First-principles data

Crystal; Space group; Case; Method; Remark; Result; experiment
AlAg; R-3m; -; PET-OMAD-S (machine-learned potential); -; volume per atom 16.1 Å³ per atom; -
wurtzite InN; P63mc; -; PBEsol+D3(BJ); without LO-TO splitting; highest-frequency Γ mode without LO–TO splitting 568 cm⁻¹; InN (F-43m): highest zone-centre phonon = 457 cm⁻¹ (film, Raman scattering)
MgZnSe2; P3m1; P3m1 ordered phase, 12% dissimilar pairs; DFT (LDA); -; enthalpy of formation -0.94 eV per atom; -
Sc2GaAl2N5; Imm2; -; DFT-PBE; -; computed minimum direct band gap 2.564 eV; -